DFT-r2SCAN predicts that TiNbC [Cm] has a crystallographic density D$_x$ of 6.240 g/cm3, an average nearest-neighbor distance ⟨d$_{NN}$⟩ of 2.147 Å, a length of lattice vector a of 5.380 Å, a b-axis length of 9.191 Å, a c lattice constant of 4.937 Å and a conventional unit-cell parameter β of 92.31 °.
optB88-vdW predicts that ordered Hf$_{0.5}$Zr$_{0.5}$GeAs [P4mm] (remark: without LO-TO splitting) has a highest optical phonon frequency at Γ of 217 cm-1.
In the lab, CsPbI3 (Pnma) shows a = 8.864, b = 12.484, c = 8.578 Å (295 K, diffraction, on the paper's own axes). DFT-HSE06 predicts that γ-CsPbI$_3$ (-1.6% uniaxial strain along [100]) has a length of lattice vector a of 10.65 Å, a b-axis length of 4.883 Å, a c lattice constant of 18.18 Å, a crystallographic density D$_x$ of 5.066 g/cm3, an average nearest-neighbor distance ⟨d$_{NN}$⟩ of 3.338 Å and a shortest Cs–neighbor distance in the first coordination shell of 3.954 Å.
DFT-HSE06 gives LiScAuGa [F$\bar{4}$3m] (on the lattice of LiScAuAl) a calculated E$_g$ of 0.61 eV.
SCAN gives CaZn$_4$S$_5$ [I$\bar{4}$m2] (on the lattice of CaZn4Se5) a calculated E$_g$ of 2.00 eV.
r2SCAN+rVV10 predicts that Ba$_2$SrMn$_2$O$_8$ [R$\bar{3}$m] has a conduction-band effective mass of 1.56 m_e.
DFT-r2SCAN gives KCd2InSe4 [I-42m] an average volume per atom of 30.8 Å^3/atom.
DFT-r2SCAN gives BaSr$_2$O$_3$ [P$\bar{3}$m1] (remark: doubtful) a hole effective mass (harmonic mean over directions) of 1.161 m_e.